First-principles data

When TiSiO₄ (F-43m) is calculated with revPBE (remark: doubtful), the mh* (harmonic average over directions) is 1.682 m0.

In the lab, unstrained Sr2BN2Br (trigonal) shows a density of 3.77 g/cm³ (X-ray density). In the lab, unstrained Sr2BN2Br (R-3m) shows a = 4.117 Å (powder X-ray diffraction). When Sr₂BN₂Br (R-3m) ((0001) in-plane biaxial strain of -3%) is calculated with PBEsol, the cell length a is 3.963 angstrom, the lattice constant c is 27.11 angstrom, the mass density is 3.971 g cm⁻³, the mean nearest-neighbor separation is 2.030 angstrom, the shortest Br–neighbor distance in the first coordination shell is 3.235 angstrom and the maximum first-shell bond length around bromine is 3.235 angstrom.

In the lab, ZrSiO4 (I41/amd) shows a volume of 10.99 Å³/atom (diffraction). We ran SevenNet-0+D3(BJ) (machine-learned potential) on ZrSiO4 (F222) and found that its volume is 19.1 Å³ per atom.

When ZrWMo₂N₄ (P-3m1) is calculated with PET-OMat-S (machine-learned potential), the enthalpy of formation is -0.62 eV atom⁻¹.